Relaxed structures from a DFT study of interstitial Mo in Bi2Te3 (R-3m)

They can include metastable forms and reference structures, such as a clean host or a free molecule. Learned potentials proposed many of the starting structures, and made any amorphous part.

A periodic cell (Bi20MoTe30, charge +3, atomic moments summing to 2.6 μB), relaxed in r2SCAN+rVV10:
51
Lattice="-10.9873 3.8061 0 -2.1975 6.3435 -10.4599 -2.1975 -8.8809 -10.4599" pbc="T T T"
Te -4.418 -2.538 -20.9
Bi -13.164 -0.021 -18.877
Bi -8.762 -0.058 -18.837
Te -13.209 2.515 -17.161
Te -10.995 -1.287 -17.089
Te -6.613 -1.33 -17.092
Te -13.174 -2.522 -14.297
Te -8.804 -2.481 -14.298
Te -4.381 -2.45 -14.31
Te -11 1.303 -14.332
Te -13.126 5.096 -14.289
Te -6.575 1.391 -14.174
Te -8.657 5.079 -14.199
Bi -6.593 -3.744 -12.585
Bi -13.244 0.012 -12.62
Bi -10.984 3.739 -12.577
Bi -11.004 -3.785 -12.508
Bi -8.91 -0.017 -12.542
Bi -4.306 0.018 -12.471
Bi -13.087 7.507 -12.485
Bi -6.558 3.835 -12.256
Te -8.761 -5.073 -10.489
Te -4.414 -5.129 -10.545
Te -10.997 -1.26 -10.453
Te -6.625 -1.229 -10.535
Te -13.148 2.545 -10.534
Te -10.971 6.336 -10.472
Te -8.821 2.528 -10.389
Te -4.354 2.5 -10.391
Te -6.569 6.398 -10.38
Bi -4.425 -2.562 -8.667
Bi -2.262 -6.507 -8.489
Bi -6.673 1.252 -8.456
Bi -8.879 -2.431 -8.443
Bi -2.07 1.288 -8.385
Bi -10.984 1.336 -8.346
Bi -4.387 5.017 -8.342
Bi -8.723 5.063 -8.309
Te -4.402 -0.118 -6.752
Te -6.557 -3.766 -6.679
Te -2.325 -3.809 -6.725
Te -8.84 -0.02 -6.637
Te -6.598 3.721 -6.621
Te -10.965 3.775 -6.595
Te -2.179 3.751 -6.627
Mo -4.393 -2.536 -5.233
Te -2.228 -1.311 -3.786
Te -8.758 2.561 -3.767
Te -4.37 2.603 -3.835
Bi -2.222 1.329 -2.088
Bi -6.521 1.433 -1.978

A periodic cell (Bi20MoTe30, charge +2, atomic moments summing to 1.7 μB), relaxed in r2SCAN+rVV10 with forces of up to 0.11 eV/Å left:
51
Lattice="-10.9873 3.8061 0 -2.1975 6.3435 -10.4599 -2.1975 -8.8809 -10.4599" pbc="T T T"
Bi -13.155 -0.01 -18.861
Bi -8.797 -0.023 -18.805
Te -11.03 -1.332 -17.09
Te -6.653 -1.342 -17.118
Te -13.212 2.486 -17.116
Te -13.275 -2.577 -14.36
Te -8.801 -2.51 -14.28
Te -4.41 -2.435 -14.287
Te -11.019 1.281 -14.319
Te -6.616 1.339 -14.306
Te -13.198 5.149 -14.305
Te -8.824 5.093 -14.285
Bi -10.967 -3.904 -12.571
Bi -4.43 0.057 -12.576
Bi -11.052 3.797 -12.613
Bi -6.584 -3.676 -12.497
Bi -8.839 0.021 -12.547
Bi -13.253 0.082 -12.515
Bi -6.68 3.789 -12.509
Bi -13.151 7.618 -12.485
Te -2.25 -1.354 -10.566
Te -8.843 -5.072 -10.512
Te -11.048 -1.265 -10.48
Te -6.614 -1.292 -10.525
Te -8.811 2.528 -10.487
Te -4.408 2.546 -10.471
Te -10.995 6.339 -10.521
Te -4.429 -5.036 -10.414
Te -6.625 6.332 -10.415
Te -2.193 6.309 -10.419
Bi -11.066 1.108 -8.514
Bi -4.464 5.022 -8.465
Bi -2.236 -6.403 -8.376
Bi -8.819 -2.567 -8.445
Bi -4.413 -2.618 -8.437
Bi -2.189 1.127 -8.42
Bi -6.658 1.333 -8.428
Bi -8.809 5.104 -8.386
Te -2.248 -3.865 -6.671
Te -6.647 -3.827 -6.664
Te -8.85 -0.048 -6.719
Te -4.472 -0.047 -6.615
Te -11.008 3.696 -6.621
Te -6.65 3.755 -6.649
Te -2.255 3.888 -6.566
Mo -2.216 1.321 -5.505
Te -2.205 -1.124 -3.793
Te -8.752 2.523 -3.823
Te -4.263 2.509 -3.786
Bi -6.621 1.199 -2.057
Bi -2.172 1.304 -1.915

A periodic cell (Bi20MoTe30, charge +3, atomic moments summing to 2.6 μB), relaxed in r2SCAN+rVV10 with forces of up to 0.25 eV/Å left:
51
Lattice="-10.9873 3.8061 0 -2.1975 6.3435 -10.4599 -2.1975 -8.8809 -10.4599" pbc="T T T"
Bi -13.129 0.001 -18.771
Bi -8.781 -0.043 -18.806
Te -10.997 -1.327 -17.079
Te -6.576 -1.301 -17.088
Te -13.197 2.536 -17.091
Te -8.812 2.498 -17.102
Te -4.391 -2.499 -14.306
Te -8.771 -2.443 -14.296
Te -11.002 1.344 -14.302
Te -6.581 1.374 -14.306
Te -13.201 5.122 -14.331
Te -13.158 -2.5 -14.232
Bi -6.621 -3.752 -12.575
Bi -4.449 0.028 -12.619
Bi -8.799 0.082 -12.583
Bi -13.167 7.565 -12.576
Bi -13.208 0.035 -12.521
Bi -11.108 3.803 -12.543
Bi -6.501 3.839 -12.482
Bi -10.921 -3.626 -12.447
Te -13.17 -5.069 -10.477
Te -4.426 -5.054 -10.452
Te -10.968 -1.252 -10.497
Te -6.614 -1.305 -10.535
Te -2.203 -1.244 -10.463
Te -8.816 2.598 -10.522
Te -4.359 2.57 -10.533
Te -8.771 -5 -10.385
Te -11.014 6.348 -10.393
Te -6.554 6.322 -10.385
Bi -6.615 1.23 -8.681
Bi -4.459 -2.678 -8.488
Bi -2.181 -6.347 -8.415
Bi -8.773 -2.598 -8.396
Bi -2.195 1.343 -8.356
Bi -11.065 1.39 -8.437
Bi -8.852 5.067 -8.439
Bi -4.273 5.104 -8.379
Te -2.222 -3.816 -6.704
Te -8.764 0.047 -6.682
Te -4.501 0.004 -6.712
Te -6.596 3.732 -6.734
Te -11.035 3.8 -6.636
Te -2.182 3.782 -6.593
Mo -6.606 1.283 -5.3
Te -2.139 -1.239 -3.832
Te -4.425 2.504 -3.791
Te -6.574 -1.124 -3.71
Te -8.645 2.552 -3.743
Bi -2.104 1.177 -2.029
Bi -6.547 1.298 -1.799

A periodic cell (Bi20MoTe30, charge +2, atomic moments summing to 1.8 μB), relaxed in r2SCAN+rVV10:
51
Lattice="-10.9873 3.8061 0 -2.1975 6.3435 -10.4599 -2.1975 -8.8809 -10.4599" pbc="T T T"
Bi -13.242 -0.121 -18.986
Bi -8.836 0.113 -18.894
Te -11.025 -1.271 -17.188
Te -6.65 -1.266 -17.093
Te -13.194 2.476 -17.095
Mo -4.398 0.109 -15.975
Te -13.259 5.089 -14.366
Te -8.807 -2.472 -14.289
Te -13.18 -2.417 -14.312
Te -4.386 -2.348 -14.268
Te -10.939 1.301 -14.294
Te -6.445 1.289 -14.262
Bi -11.032 -3.766 -12.618
Bi -10.954 3.755 -12.586
Bi -6.662 -3.774 -12.522
Bi -8.808 -0.018 -12.524
Bi -13.139 0.052 -12.491
Bi -6.567 3.984 -12.511
Bi -13.231 7.748 -12.52
Bi -4.358 0.079 -12.392
Te -8.793 -5.036 -10.495
Te -4.393 -5.016 -10.476
Te -10.979 -1.221 -10.533
Te -8.826 2.589 -10.523
Te -11.028 6.396 -10.485
Te -6.592 6.366 -10.534
Te -6.611 -1.234 -10.428
Te -13.165 2.552 -10.435
Te -4.408 2.623 -10.424
Bi -4.449 -2.542 -8.478
Bi -8.795 5.09 -8.451
Bi -2.171 -6.432 -8.426
Bi -8.796 -2.464 -8.395
Bi -10.94 1.309 -8.408
Bi -6.583 1.29 -8.358
Bi -2.219 1.256 -8.384
Bi -4.395 5.036 -8.449
Te -6.635 -3.807 -6.657
Te -4.436 -0.023 -6.669
Te -10.993 3.803 -6.664
Te -6.628 3.826 -6.669
Te -2.229 3.793 -6.68
Te -2.24 -3.668 -6.573
Te -8.817 -0.018 -6.64
Te -8.797 2.599 -3.865
Te -4.401 2.652 -3.854
Te -6.585 -1.188 -3.825
Te -2.192 -1.11 -3.833
Bi -6.619 1.339 -2.089
Bi -2.213 1.376 -2.123
Te -0.034 -0.035 -0.112

A periodic cell (Bi20MoTe30, charge -1, atomic moments summing to 3.9 μB), relaxed in r2SCAN+rVV10:
51
Lattice="-10.9873 3.8061 0 -2.1975 6.3435 -10.4599 -2.1975 -8.8809 -10.4599" pbc="T T T"
Bi -8.777 -0.069 -18.885
Bi -13.19 0.004 -18.861
Te -10.991 -1.29 -17.113
Te -6.612 -1.309 -17.092
Te -13.223 2.529 -17.135
Te -8.83 2.493 -17.073
Te -13.177 -2.524 -14.299
Te -8.783 -2.474 -14.283
Te -4.39 -2.457 -14.266
Te -11.012 1.328 -14.287
Te -6.553 1.376 -14.325
Te -13.141 5.119 -14.238
Bi -13.195 -0.005 -12.575
Bi -10.989 -3.789 -12.521
Bi -6.602 -3.776 -12.524
Bi -8.793 0.01 -12.515
Bi -4.356 0.011 -12.464
Bi -11.008 3.776 -12.488
Bi -6.551 3.867 -12.479
Bi -13.173 7.601 -12.523
Te -4.409 -5.15 -10.558
Te -8.794 -5.088 -10.477
Te -10.989 -1.26 -10.478
Te -6.607 -1.254 -10.473
Te -13.173 2.525 -10.472
Te -10.991 6.358 -10.453
Te -2.21 -8.847 -10.433
Te -8.774 2.533 -10.424
Te -4.375 2.535 -10.429
Te -6.593 6.351 -10.44
Bi -8.81 -2.534 -8.458
Bi -2.22 -6.39 -8.433
Bi -4.379 -2.699 -8.397
Bi -6.604 1.218 -8.401
Bi -10.974 1.272 -8.375
Bi -2.172 1.26 -8.383
Bi -8.796 5.065 -8.378
Bi -4.398 5.054 -8.377
Te -6.623 3.739 -6.652
Te -8.8 -0.081 -6.634
Te -10.998 3.756 -6.629
Te -2.195 3.77 -6.636
Te -2.107 -3.903 -6.513
Te -4.388 0.13 -6.503
Mo -4.375 -2.481 -5.499
Te -2.227 -1.26 -3.95
Te -6.501 -1.281 -3.869
Te -8.77 2.574 -3.797
Te -4.393 2.617 -3.822
Bi -6.568 1.312 -2.053
Bi -2.228 1.342 -2.045

A periodic cell (Bi20MoTe30, charge +2, atomic moments summing to 1.7 μB), relaxed in r2SCAN+rVV10:
51
Lattice="-10.9873 3.8061 0 -2.1975 6.3435 -10.4599 -2.1975 -8.8809 -10.4599" pbc="T T T"
Bi -8.778 -0.081 -18.893
Bi -13.176 -0.023 -18.89
Te -13.209 2.498 -17.168
Te -11.007 -1.285 -17.111
Te -6.611 -1.318 -17.123
Te -8.842 2.501 -17.071
Te -13.178 -2.516 -14.303
Te -8.782 -2.453 -14.291
Te -4.375 -2.453 -14.288
Te -10.992 1.299 -14.263
Te -13.122 5.07 -14.262
Te -6.567 1.422 -14.242
Te -8.628 5.057 -14.233
Bi -6.593 -3.734 -12.556
Bi -13.215 0 -12.595
Bi -13.14 7.524 -12.555
Bi -10.998 -3.777 -12.535
Bi -8.844 -0.005 -12.496
Bi -4.33 0.01 -12.467
Bi -10.991 3.745 -12.491
Bi -6.539 3.842 -12.363
Te -4.415 -5.149 -10.553
Te -2.222 -8.865 -10.463
Te -8.776 -5.086 -10.512
Te -10.982 -1.27 -10.479
Te -6.58 -1.247 -10.451
Te -13.165 2.544 -10.51
Te -11.011 6.356 -10.497
Te -8.792 2.538 -10.402
Te -4.361 2.515 -10.407
Te -6.593 6.387 -10.402
Bi -2.242 -6.501 -8.504
Bi -4.362 -2.673 -8.4
Bi -8.824 -2.465 -8.421
Bi -6.626 1.225 -8.437
Bi -10.977 1.302 -8.37
Bi -2.14 1.27 -8.379
Bi -4.402 5.025 -8.367
Bi -8.768 5.058 -8.338
Te -2.196 -3.907 -6.614
Te -8.82 -0.043 -6.635
Te -6.621 3.747 -6.646
Te -11.001 3.752 -6.617
Te -2.191 3.767 -6.646
Te -4.423 0.105 -6.534
Mo -4.391 -2.468 -5.493
Te -2.262 -1.292 -3.884
Te -8.771 2.571 -3.807
Te -4.374 2.659 -3.809
Bi -6.553 1.406 -2.034
Bi -2.229 1.365 -2.04

A periodic cell (Bi20MoTe30, charge -2), relaxed in r2SCAN+rVV10 with forces of up to 0.15 eV/Å left:
51
Lattice="-10.9873 3.8061 0 -2.1975 6.3435 -10.4599 -2.1975 -8.8809 -10.4599" pbc="T T T"
Bi -13.171 -0.021 -18.898
Bi -8.776 0.003 -18.835
Te -13.199 2.499 -17.176
Te -10.989 -1.279 -17.095
Te -6.616 -1.314 -17.109
Te -8.817 2.532 -17.002
Te -13.182 -2.536 -14.253
Te -4.378 -2.506 -14.288
Te -8.768 -2.441 -14.286
Te -11.006 1.33 -14.29
Te -6.57 1.578 -14.299
Te -13.131 5.084 -14.241
Bi -10.973 -3.792 -12.523
Bi -6.603 -3.761 -12.518
Bi -13.187 0.002 -12.545
Bi -8.774 0.05 -12.522
Bi -4.396 0.015 -12.535
Bi -10.964 3.778 -12.517
Bi -13.202 7.577 -12.549
Bi -6.555 3.914 -12.358
Te -8.766 -5.109 -10.491
Te -4.414 -5.139 -10.532
Te -10.963 -1.281 -10.512
Te -6.59 -1.221 -10.49
Te -13.157 2.545 -10.509
Te -10.994 6.344 -10.486
Te -2.196 6.334 -10.456
Te -8.807 2.535 -10.403
Te -4.34 2.489 -10.423
Te -6.612 6.398 -10.366
Bi -2.215 -6.381 -8.458
Bi -4.364 -2.57 -8.382
Bi -8.747 -2.536 -8.433
Bi -11.094 1.192 -8.357
Bi -6.589 1.221 -8.418
Bi -4.389 5.054 -8.422
Bi -2.193 1.256 -8.338
Bi -8.804 5.036 -8.348
Te -8.805 -0.097 -6.657
Te -2.202 3.768 -6.667
Te -11.013 3.696 -6.616
Te -6.594 3.713 -6.649
Te -2.195 -3.953 -6.495
Te -4.457 0.149 -6.479
Mo -4.367 -2.44 -5.604
Te -2.317 -1.278 -3.972
Te -6.381 -1.361 -3.908
Te -8.756 2.543 -3.808
Te -4.373 2.606 -3.78
Bi -6.585 1.282 -2.082
Bi -2.25 1.322 -2.007

A periodic cell (Bi20MoTe30, charge +1, atomic moments summing to 0.9 μB), relaxed in r2SCAN+rVV10:
51
Lattice="-10.9873 3.8061 0 -2.1975 6.3435 -10.4599 -2.1975 -8.8809 -10.4599" pbc="T T T"
Bi -8.757 -0.052 -18.913
Bi -13.169 0.001 -18.877
Te -10.986 -1.265 -17.116
Te -6.608 -1.319 -17.132
Te -13.211 2.534 -17.15
Te -8.767 2.536 -16.988
Te -13.175 -2.503 -14.284
Te -8.785 -2.462 -14.296
Te -4.37 -2.449 -14.272
Te -6.54 1.296 -14.315
Te -11.004 1.351 -14.296
Te -13.152 5.123 -14.295
Bi -6.585 -3.737 -12.562
Bi -13.201 0.02 -12.575
Bi -6.556 3.873 -12.595
Bi -13.188 7.589 -12.589
Bi -10.995 -3.765 -12.518
Bi -8.847 0.01 -12.522
Bi -4.343 0.061 -12.455
Bi -10.998 3.792 -12.538
Te -2.211 -8.84 -10.452
Te -8.768 -5.073 -10.484
Te -4.407 -5.096 -10.535
Te -10.953 -1.265 -10.475
Te -6.608 -1.219 -10.512
Te -13.165 2.56 -10.505
Te -11.016 6.383 -10.46
Te -4.37 2.528 -10.429
Te -8.806 2.554 -10.439
Te -6.573 6.403 -10.405
Bi -2.242 -6.433 -8.472
Bi -6.643 1.256 -8.49
Bi -4.428 -2.566 -8.372
Bi -8.782 -2.473 -8.354
Bi -10.972 1.33 -8.406
Bi -2.134 1.298 -8.424
Bi -4.392 5.044 -8.379
Bi -8.763 5.093 -8.366
Te -8.82 -0.004 -6.653
Te -6.604 3.759 -6.666
Te -2.262 -3.838 -6.626
Te -4.444 -0.019 -6.649
Te -10.956 3.771 -6.645
Te -2.196 3.766 -6.643
Mo -4.393 -2.518 -5.215
Te -2.204 -1.211 -3.953
Te -6.537 -1.182 -3.857
Te -8.757 2.585 -3.788
Te -4.378 2.622 -3.811
Bi -6.543 1.399 -2.004
Bi -2.224 1.358 -2.032

A periodic cell (Bi38MoTe57, charge +2, atomic moments summing to 1.8 μB), relaxed in r2SCAN+rVV10:
96
Lattice="-4.3949 10.1496 -10.4599 -15.3822 3.8061 0 -4.3949 12.687 10.4599" pbc="T T T"
Bi -13.193 12.629 -8.434
Bi -17.617 12.685 -8.432
Bi -8.796 12.703 -8.368
Te -17.568 15.229 -6.752
Te -4.383 7.593 -6.707
Te -15.398 11.413 -6.732
Te -10.982 11.415 -6.696
Te -6.563 11.428 -6.714
Te -13.187 15.174 -6.732
Te -8.805 15.254 -6.715
Te -6.584 6.369 -3.756
Te -8.78 10.167 -3.757
Te -4.36 10.163 -3.762
Te -6.574 13.998 -3.769
Te -17.558 17.779 -3.779
Te -11.006 6.353 -3.734
Te -17.554 10.182 -3.712
Te -13.19 10.188 -3.741
Te -15.396 14.018 -3.719
Te -10.981 14.005 -3.741
Te -8.746 17.765 -3.731
Te -13.189 17.923 -3.702
Bi -8.77 5.08 -2.08
Bi -10.978 8.898 -2.071
Bi -6.574 8.897 -2.062
Bi -13.183 12.747 -2.069
Bi -8.772 12.708 -2.072
Bi -19.766 16.516 -2.095
Bi -13.181 5.091 -2.002
Bi -4.374 5.15 -2.02
Bi -15.334 8.903 -2.015
Bi -17.587 12.714 -2.037
Bi -15.441 16.546 -2.015
Bi -10.879 16.518 -2.001
Bi -6.554 16.49 -2.021
Bi -17.561 20.251 -2.007
Bi -8.717 20.256 -1.994
Bi -13.138 20.312 -1.735
Te -8.775 7.579 -0.061
Te -11.013 11.457 -0.06
Te -6.556 11.459 -0.086
Te -10.967 3.831 0.034
Te -6.586 3.819 0.007
Te -2.209 3.801 -0.022
Te -13.153 7.632 0.012
Te -4.405 7.648 0.014
Te -15.347 11.419 0.032
Te -13.161 15.237 0.033
Te -8.808 15.235 -0.026
Te -17.598 15.265 0.009
Te -19.751 19.014 0.01
Te -17.556 22.818 -0.006
Te -8.809 22.837 -0.001
Te -21.995 22.853 -0.018
Te -15.406 19.013 0.099
Te -10.952 19.007 0.069
Te -13.189 22.886 0.073
Bi -8.827 10.161 1.741
Bi -15.376 6.346 2.01
Bi -10.962 6.264 1.98
Bi -6.666 6.318 2.05
Bi -17.618 10.178 2.037
Bi -13.246 10.213 2.005
Bi -4.397 10.217 2.011
Bi -11.086 13.949 2.01
Bi -6.521 13.932 2.024
Bi -15.411 13.981 2.035
Bi -8.784 17.725 2.074
Bi -17.578 17.764 2.109
Bi -13.193 17.757 2.087
Bi -19.759 21.568 2.054
Bi -15.388 21.572 2.076
Bi -10.986 21.57 2.082
Te -15.385 8.892 3.707
Te -10.85 8.954 3.663
Te -6.726 8.97 3.717
Te -8.778 12.539 3.709
Te -17.615 12.695 3.718
Te -13.218 12.705 3.741
Te -10.976 16.461 3.75
Te -6.57 16.459 3.729
Te -19.79 16.497 3.786
Te -15.391 16.471 3.786
Te -17.602 20.312 3.776
Te -13.184 20.301 3.771
Mo -8.788 10.158 5.239
Te -13.157 15.213 6.731
Te -8.778 15.289 6.741
Te -15.335 11.429 6.755
Te -10.842 11.354 6.758
Te -6.72 11.372 6.808
Te -17.564 15.233 6.762
Te -19.781 19.047 6.762
Bi -15.335 13.948 8.434
Bi -10.906 14.02 8.443
Bi -6.607 14.058 8.492

A periodic cell (Bi38MoTe57), relaxed in r2SCAN+rVV10 with forces of up to 0.15 eV/Å left:
96
Lattice="-4.3949 10.1496 -10.4599 -15.3822 3.8061 0 -4.3949 12.687 10.4599" pbc="T T T"
Bi -13.199 12.632 -8.436
Bi -17.613 12.68 -8.437
Bi -8.804 12.681 -8.367
Te -4.386 7.605 -6.692
Te -15.397 11.405 -6.735
Te -10.999 11.394 -6.701
Te -6.589 11.414 -6.689
Te -17.59 15.194 -6.731
Te -13.178 15.175 -6.707
Te -8.792 15.233 -6.701
Te -10.996 6.357 -3.691
Te -6.591 6.372 -3.7
Te -4.386 10.139 -3.69
Te -17.558 10.172 -3.69
Te -13.167 10.17 -3.685
Te -8.796 10.159 -3.698
Te -15.381 13.966 -3.703
Te -10.983 13.984 -3.696
Te -6.586 13.954 -3.694
Te -17.634 17.702 -3.738
Te -8.723 17.722 -3.701
Te -13.157 17.994 -3.729
Bi -15.41 16.506 -2.066
Bi -17.571 20.209 -2.058
Bi -13.176 5.079 -1.985
Bi -8.773 5.114 -1.986
Bi -4.373 5.135 -1.979
Bi -15.343 8.893 -1.992
Bi -10.968 8.889 -1.989
Bi -6.582 8.887 -1.999
Bi -17.544 12.695 -1.996
Bi -13.126 12.696 -1.956
Bi -8.781 12.695 -2.001
Bi -19.817 16.447 -1.959
Bi -10.91 16.513 -1.994
Bi -6.541 16.471 -1.976
Bi -8.757 20.256 -2.04
Bi -13.163 20.308 -1.76
Te -10.978 3.8 0.026
Te -6.585 3.773 -0.006
Te -2.211 3.761 -0.018
Te -13.177 7.602 0.04
Te -8.79 7.565 0.025
Te -4.405 7.638 0.046
Te -15.355 11.404 0.036
Te -10.992 11.418 0.042
Te -6.607 11.428 0.014
Te -13.163 15.234 0.029
Te -8.823 15.243 0.007
Te -17.548 15.253 0.02
Te -19.706 19.023 0.006
Te -22.018 22.849 -0.017
Te -17.553 22.799 -0.009
Te -8.824 22.818 -0.004
Te -15.392 18.991 0.085
Te -10.94 19.005 0.085
Te -13.181 22.884 0.086
Bi -15.39 6.313 2.033
Bi -17.587 10.132 2.047
Bi -4.403 10.169 2.011
Bi -15.377 13.947 2.042
Bi -19.778 21.561 2.033
Bi -10.971 6.324 2.059
Bi -6.633 6.339 2.089
Bi -13.171 10.15 2.079
Bi -11.006 13.902 2.089
Bi -6.582 13.897 2.072
Bi -17.586 17.747 2.108
Bi -13.189 17.737 2.073
Bi -8.795 17.74 2.101
Bi -15.388 21.542 2.058
Bi -11.001 21.564 2.089
Bi -8.77 10.114 2.22
Te -15.388 8.851 3.729
Te -17.597 12.677 3.711
Te -6.559 16.455 3.743
Te -13.189 12.668 3.781
Te -19.787 16.478 3.786
Te -15.38 16.454 3.778
Te -10.978 16.46 3.774
Te -17.607 20.308 3.762
Te -13.192 20.283 3.775
Te -11.086 8.787 3.93
Te -6.489 8.851 3.927
Te -8.751 12.758 3.947
Mo -8.822 10.113 4.96
Te -10.766 11.302 6.708
Te -6.756 11.318 6.733
Te -13.168 15.21 6.741
Te -15.357 11.4 6.762
Te -17.564 15.225 6.764
Te -8.781 15.316 6.754
Te -19.777 19.033 6.766
Bi -10.932 14 8.414
Bi -6.615 13.98 8.427
Bi -15.331 13.957 8.459

A periodic cell (Bi38MoTe57, charge +1, atomic moments summing to 0.9 μB), relaxed in r2SCAN+rVV10:
96
Lattice="-4.3949 10.1496 -10.4599 -15.3822 3.8061 0 -4.3949 12.687 10.4599" pbc="T T T"
Bi -13.205 12.624 -8.44
Bi -17.612 12.677 -8.444
Bi -8.8 12.673 -8.372
Te -4.384 7.602 -6.706
Te -15.396 11.404 -6.738
Te -10.996 11.395 -6.703
Te -6.587 11.406 -6.701
Te -17.585 15.195 -6.747
Te -13.198 15.167 -6.72
Te -8.796 15.219 -6.71
Te -10.99 6.363 -3.707
Te -6.59 6.373 -3.716
Te -4.388 10.141 -3.707
Te -17.556 10.173 -3.703
Te -13.166 10.171 -3.706
Te -8.794 10.161 -3.717
Te -6.593 13.949 -3.719
Te -15.391 13.978 -3.704
Te -10.983 13.982 -3.71
Te -17.621 17.702 -3.748
Te -8.741 17.74 -3.729
Te -13.188 17.929 -3.736
Bi -17.577 20.212 -2.064
Bi -13.174 5.078 -2.004
Bi -8.774 5.113 -2.01
Bi -4.373 5.142 -1.989
Bi -15.338 8.893 -2.011
Bi -10.97 8.887 -2.01
Bi -6.589 8.884 -2.016
Bi -17.568 12.695 -2.02
Bi -13.137 12.7 -1.985
Bi -8.786 12.691 -2.017
Bi -19.826 16.457 -1.987
Bi -15.438 16.507 -2.042
Bi -10.898 16.512 -2.012
Bi -6.548 16.477 -2.013
Bi -8.736 20.258 -2.037
Bi -13.142 20.299 -1.792
Te -10.976 3.801 0.015
Te -6.586 3.782 -0.004
Te -2.207 3.773 -0.019
Te -13.177 7.604 0.023
Te -8.79 7.579 0.014
Te -4.407 7.646 0.049
Te -15.342 11.4 0.046
Te -11.004 11.429 0.018
Te -6.606 11.419 0.005
Te -13.149 15.226 0.038
Te -8.819 15.241 -0.012
Te -17.559 15.253 0.018
Te -19.715 19.026 -0.019
Te -22.012 22.846 -0.037
Te -17.552 22.806 -0.022
Te -8.816 22.822 -0.013
Te -15.39 19.012 0.064
Te -10.953 19.01 0.057
Te -13.18 22.866 0.058
Bi -15.384 6.315 2.027
Bi -10.977 6.297 2.012
Bi -17.599 10.147 2.05
Bi -13.198 10.163 2.04
Bi -4.393 10.19 2.025
Bi -11.045 13.924 2.047
Bi -6.56 13.905 2.021
Bi -15.379 13.956 2.04
Bi -19.771 21.568 2.027
Bi -6.655 6.287 2.058
Bi -8.788 17.737 2.089
Bi -17.573 17.758 2.098
Bi -13.194 17.75 2.066
Bi -15.389 21.554 2.054
Bi -11 21.56 2.077
Bi -8.807 10.135 2.175
Te -15.386 8.856 3.721
Te -17.589 12.684 3.721
Te -6.563 16.461 3.718
Te -6.558 8.863 3.839
Te -13.191 12.67 3.762
Te -19.78 16.501 3.774
Te -15.382 16.464 3.773
Te -10.987 16.47 3.756
Te -17.603 20.312 3.756
Te -13.194 20.29 3.767
Te -11.075 8.779 3.904
Te -8.747 12.737 3.874
Mo -8.8 10.116 5.013
Te -10.806 11.317 6.697
Te -15.362 11.406 6.732
Te -6.716 11.36 6.735
Te -17.561 15.23 6.747
Te -13.158 15.217 6.73
Te -8.779 15.318 6.749
Te -19.771 19.041 6.758
Bi -15.325 13.95 8.431
Bi -10.921 13.993 8.399
Bi -6.605 14.017 8.457

A periodic cell (Bi38MoTe57, charge +3, atomic moments summing to 2.6 μB), relaxed in r2SCAN+rVV10:
96
Lattice="-4.3949 10.1496 -10.4599 -15.3822 3.8061 0 -4.3949 12.687 10.4599" pbc="T T T"
Bi -6.575 8.879 -8.359
Bi -13.195 12.628 -8.424
Bi -17.611 12.675 -8.44
Bi -8.795 12.704 -8.351
Te -17.574 15.22 -6.753
Te -4.368 7.584 -6.701
Te -15.395 11.406 -6.732
Te -10.981 11.408 -6.691
Te -6.563 11.433 -6.704
Te -13.184 15.173 -6.73
Te -8.822 15.265 -6.727
Te -11.014 6.328 -3.758
Te -6.594 6.351 -3.768
Te -4.389 10.144 -3.77
Te -13.209 10.181 -3.758
Te -8.796 10.156 -3.772
Te -6.597 13.987 -3.774
Te -17.588 17.778 -3.765
Te -17.563 10.16 -3.727
Te -15.426 14.007 -3.744
Te -10.994 14.011 -3.741
Te -8.746 17.755 -3.732
Te -13.17 17.91 -3.663
Bi -8.782 5.058 -2.11
Bi -11.002 8.881 -2.101
Bi -6.6 8.876 -2.081
Bi -17.613 12.69 -2.055
Bi -13.211 12.74 -2.096
Bi -8.795 12.698 -2.089
Bi -19.799 16.495 -2.103
Bi -13.179 5.079 -2.003
Bi -4.38 5.133 -2.034
Bi -15.347 8.892 -2.02
Bi -15.462 16.526 -2.036
Bi -10.853 16.503 -1.977
Bi -6.564 16.481 -2.029
Bi -17.585 20.249 -1.999
Bi -8.699 20.247 -1.994
Bi -13.127 20.316 -1.695
Te -8.799 7.563 -0.083
Te -11.036 11.443 -0.084
Te -6.572 11.448 -0.06
Te -10.967 3.822 0.032
Te -6.592 3.807 0.001
Te -2.215 3.787 -0.031
Te -13.16 7.62 0.006
Te -4.416 7.638 0.003
Te -15.36 11.415 0.018
Te -13.177 15.235 0.013
Te -8.795 15.216 -0.013
Te -17.604 15.253 -0.007
Te -19.753 19.005 0.007
Te -21.993 22.839 -0.018
Te -17.556 22.811 -0.002
Te -8.811 22.829 -0.005
Te -15.399 19 0.063
Te -10.937 19.007 0.082
Te -13.174 22.887 0.083
Bi -8.848 10.136 1.694
Bi -10.976 6.248 1.998
Bi -15.385 6.34 2.004
Bi -6.68 6.278 1.998
Bi -17.627 10.168 2.021
Bi -13.272 10.203 1.994
Bi -4.388 10.2 2
Bi -11.117 13.948 1.977
Bi -6.511 13.924 2.037
Bi -15.406 13.97 2.029
Bi -8.764 17.711 2.097
Bi -17.559 17.762 2.101
Bi -13.176 17.753 2.091
Bi -19.741 21.565 2.055
Bi -15.373 21.571 2.082
Te -15.395 8.89 3.699
Te -10.87 8.943 3.687
Te -6.721 8.933 3.669
Te -8.803 12.538 3.666
Te -17.61 12.688 3.709
Te -13.225 12.695 3.733
Te -10.976 16.438 3.746
Te -6.546 16.444 3.743
Te -19.768 16.479 3.766
Te -15.379 16.467 3.773
Te -17.586 20.303 3.769
Te -13.176 20.292 3.776
Mo -8.79 10.148 5.231
Te -15.346 11.417 6.749
Te -13.15 15.183 6.726
Te -8.79 15.275 6.732
Te -10.863 11.367 6.787
Te -6.708 11.356 6.772
Te -17.565 15.217 6.762
Te -19.779 19.035 6.754
Bi -15.332 13.937 8.438
Bi -10.9 14.021 8.464
Bi -6.6 14.052 8.462
